First-principles data

DFT-r2SCAN run on Ti4CrMoCo2 (space group P4/mmm) finished: bulk modulus = 141 GPa
DFT-PBEsol run on Ni2MnNb (space group I4/mmm), spin spiral with a rotation angle of 120° finished: net moment = 0.00 μB per atom
PBE0 run on ordered Cd0.25Zn0.75O (space group P-4m2), -0.75% equibiaxial strain in (001) finished: computed smallest direct gap = 2.478 eV, median energy of the optical transitions = 9.537 eV [observed: Cd0.25Zn0.75O (alloy, P63mc): band gap 2.46 eV (film, near-band-edge luminescence)]
MACE-MPA-0 (machine-learned potential) run on Co5Fe (space group Cmmm) finished: shear modulus (Hill average) = 73.69 GPa, Young's modulus (Hill average) = 192.5 GPa, Poisson's ratio (Hill average) = 0.306, longitudinal speed of sound in a polycrystal = 5.503 km/s, transverse speed of sound in a polycrystal = 2.908 km/s, elastic Debye temperature = 433.4 K
r²SCAN+rVV10 run on Ca3Sr2BaO6 (space group C2) finished: energy of formation = -2.89 eV per atom
PET-OMat-S (machine-learned potential) run on CuIrO4 (space group I4_1md) finished: bulk modulus = 184 GPa
DFT-PBEsol run on RbNiO6I (space group P312) finished: shear modulus (Hill average) = 28.56 GPa, Young's modulus (Hill average) = 73.54 GPa, elastic constant C11 = 163.3 GPa, elastic constant C12 = 65.73 GPa, elastic constant C13 = 20.90 GPa
WC run on Cu2Pd4YSi (space group R-3m), -1.5% equibiaxial strain in (0001) finished: density of states within about 0.2 eV of the Fermi level = 0.460 states/eV per atom
DFT-r2SCAN run on Ca4Mn3Zn (space group Pmm2) finished: net moment = 1.48 μB per atom
DFT-PBEsol run on RuGd3O7 (space group Cmcm) finished: net moment = 2.18 μB per atom
SevenNet-l3i5 (machine-learned potential) run on Ta2Sr2O7 (space group Cmc2_1), -0.75% [010] uniaxial strain finished: volume = 14.4 Å³ per atom [observed: unstrained Ta2Sr2O7 (Cmc21): volume 13.84 Å³/atom (diffraction)]
PET-OMat-S (machine-learned potential) run on Co6PdRu (space group Pmm2) finished: energy of formation = 0.12 eV per atom
DFT-PBEsol run on Ni9GeSb2 (space group P4/mmm) finished: computed band gap = 0.00 eV
DFT-PBEsol run on In4NP2As (space group Pmm2), Pmm2 order with 29% unlike pairs finished: computed band gap = 0.00 eV
MACE-MPA-0 (machine-learned potential) run on YIn3Sc2P6 (space group P3m1) finished: energy of formation = -0.67 eV per atom
HSE06+D3(BJ) run on C8H6Cl4 (space group P-1) finished: computed band gap = 4.28 eV
OFR2 run on ordered In0.2Ga0.8Sb (space group Imm2) (remark: doubtful: it includes the strain energy of another functional's geometry) finished: energy of formation = -0.17 eV per atom
MACE-MPA-0+D3(BJ) (machine-learned potential) run on CuH2OCl (space group Pmma) finished: volume = 11.3 Å³ per atom
r²SCAN+D3(BJ) run on C6H10Br2HgN2S4 (space group P-1) finished: computed smallest direct gap = 3.210 eV
DFT-PBEsol run on Al2IrCoBe8 (space group P-4m2) finished: computed smallest direct gap = 0.625 eV
MACE-MPA-0 (machine-learned potential) run on ScHfNO2 (space group I212121), +2% biaxial strain in the (001) plane, other dimensions held finished: energy relative to the unstrained cell = 14.38 meV/atom, mean in-plane stress, positive in tension = 8.913 GPa
EAM (force field) run on Cu4Pd5 (space group I4/mmm) finished: lowest optical phonon at the zone centre (negative if imaginary) = 110.8 cm⁻¹
MS1 run on BiIn3Ag12 (space group Im-3m), -1.2% [001] uniaxial strain finished: computed band gap = 0.00 eV
SevenNet-0 (machine-learned potential) run on IrLa4O7 (space group C2/m) (remark: without LO-TO splitting) finished: top optical phonon = 569 cm⁻¹
DFT-PBEsol run on Gd3S2F4 (space group I4/mmm), +1.5% uniaxial strain along [001] finished: net moment = 2.26 μB per atom
PET-OMAD-S (machine-learned potential) run on MgHgCdTe3 (space group P3m1) finished: lowest optical phonon at the zone centre (negative if imaginary) = 10.79 cm⁻¹
DFT-r2SCAN run on Pb3Ag7 (space group C2/m), pressurized to 10 GPa finished: longest distance from Ag to its first shell of neighbours = 3.135 Å, change in volume = -10.04 %
DFT-HSE06 run on Al4BP5 (space group I-4m2) finished: energy of formation = -0.52 eV per atom
DFT-r2SCAN run on Ca2AgSbS4 (space group P2/m) finished: volume = 22.4 Å³ per atom
DFT-PBEsol run on NbSb (space group P2_13) finished: density = 9.099 g/cm³, mean distance to the nearest neighbour = 2.755 Å, lattice constant a = 5.391 Å, mean distance from the Nb site to its 13 nearest neighbours = 3.084 Å
HISS+SOC run on In4SiS3 (space group Pmmm) (remark: doubtful: it includes the strain energy of another functional's geometry) finished: energy relative to the I4/mmm order = 3.974 meV/atom
DFT-HSE06 run on Pb3MgS3Se (space group R3m), +1.5% equibiaxial strain in (0001) finished: computed band gap = 0.96 eV